Calculated properties

Calculations on HfPtS₄ in P2/m, No. 10 with PET-MAD-S 1.6+D3(BJ) (machine-learned potential) yield a formation enthalpy of -1.12 eV per atom.
With DFT (PBE), we obtain for TiGe in P6₃/mmc, No. 194 a formation enthalpy of -0.42 eV per atom.
Calculations on ordered InSe₀.₂₅S₀.₇₅ in P6̄m2, No. 187 with r2SCAN+D3(BJ) yield a formation enthalpy of -0.72 eV per atom.
Calculations on Tl₂CoF₅ in Cmcm, No. 63 with PBE+U yield a formation enthalpy of -2.17 eV per atom.
Calculations on PtFe in Pm-3m with r2SCAN meta-GGA (remark: not the ground state) yield a formation enthalpy of -0.18 eV per atom. In the lab, PtFe (P4/mmm) shows a formation enthalpy of -46 kJ/mol (high-temperature direct synthesis calorimetry).
With PBE+U, we obtain for Sr2CoBi2O6 in Cmmm a formation enthalpy of -2.02 eV per atom.
With DFT (PBE), we obtain for WCr₃O₈ in Pm, No. 6 a formation enthalpy of -1.92 eV per atom.
Calculations on Pt₃Cu₃SnSb in Pmm2, No. 25 with DFT (PBEsol) yield a formation enthalpy of -0.11 eV per atom.
Calculations on ZnSiN₂ in R3m, No. 160 with MACE-MPA-0 (machine-learned potential) yield a formation enthalpy of -0.54 eV per atom.
Calculations on AuCu3In2 in P-6m2 with WC (remark: doubtful: it includes the strain energy of another functional's geometry) yield a formation enthalpy of 0.04 eV per atom.
Calculations on SnGeSeTe in R3m with DFT (PBE) (remark: doubtful: it includes the strain energy of another functional's geometry) yield a formation enthalpy of -0.24 eV per atom.
With DFT (PBEsol), we obtain for Zr4HfC2N3 in I4/mmm a formation enthalpy of -1.60 eV per atom.
Calculations on InAlO₃ in I4/mcm, No. 140 with DFT (PBE) (remark: doubtful: it includes the strain energy of another functional's geometry) yield a formation enthalpy of -2.04 eV per atom.
Calculations on Sn₂GeGa₅ in P3m1, No. 156 with PET-MAD-S 1.6 (machine-learned potential) yield a formation enthalpy of 0.12 eV per atom.
Calculations on GaB3N2P2 in P-6m2 with DFT-LDA yield a formation enthalpy of 0.03 eV per atom.
With DFT (PBEsol), we obtain for Ca₂BiTaO₆ in Pmm2, No. 25 a formation enthalpy of -2.46 eV per atom.
Calculations on Nb₂O₅ in Pmmn, No. 59 with r2SCAN meta-GGA yield a formation enthalpy of -2.88 eV per atom. Experiment gives Nb2O5 (phase not stated) a formation enthalpy of -1901 kJ/mol (298 K).
With DFT (PBE), we obtain for SmCrB₄ in Pbam, No. 55 a formation enthalpy of -0.59 eV per atom.
With DFT (PBE), we obtain for GaIn₂N₃ in P3m1, No. 156 a formation enthalpy of 0.00 eV per atom.
Calculations on ordered Ga₂Se₀.₅Te₂.₅ in R3̄m, No. 166 with rev-vdW-DF2 yield a formation enthalpy of -0.20 eV per atom.
Calculations on AlB2-type NbB₂ in P6/mmm, No. 191 with r2SCAN meta-GGA yield a formation enthalpy of -0.76 eV per atom. When it is measured, the formation enthalpy is -0.8671 eV/atom (298 K).
Calculations on RuFe₂Pt in P4/mmm, No. 123 with SevenNet-0 (machine-learned potential) (remark: not the ground state) yield a formation enthalpy of -0.01 eV per atom.
With DFT (PBE), we obtain for Hf₄TiTa₅Si₆ in P3, No. 143 (remark: doubtful: it includes the strain energy of another functional's geometry) a formation enthalpy of -0.64 eV per atom.
Calculations on TaSn2S5Se in P3m1 with optB88-vdW (remark: doubtful: it includes the strain energy of another functional's geometry) yield a formation enthalpy of -0.61 eV per atom.
Calculations on SnGe9 in Imm2 with MS2 (remark: doubtful: it includes the strain energy of another functional's geometry) yield a formation enthalpy of 0.02 eV per atom.
With DFT (PBE), we obtain for Li₂TaPO₆ in P4/m, No. 83 a formation enthalpy of -2.16 eV per atom.
With DFT (PBE), we obtain for VAlN in P4/nmm, No. 129 a formation enthalpy of -0.61 eV per atom.
With DFT (PBEsol), we obtain for Hf₃Si₅C₄Ge₄ in Pm, No. 6 a formation enthalpy of -0.03 eV per atom.
With PET-OMat-S (machine-learned potential), we obtain for InTe₃ in R3m, No. 160 a formation enthalpy of -0.03 eV per atom.
Calculations on GaAl2PAs2 in Imm2 with PBEsol+D3(BJ) (remark: doubtful: it includes the strain energy of another functional's geometry) yield a formation enthalpy of -0.35 eV per atom.
Calculations on AsSb3Se2Te4 in R3m with PBE+D3(BJ) yield a formation enthalpy of -0.11 eV per atom.
With DFT (PBEsol), we obtain for CsKAgSbCl₆ in P4/nmm, No. 129 a formation enthalpy of -1.30 eV per atom.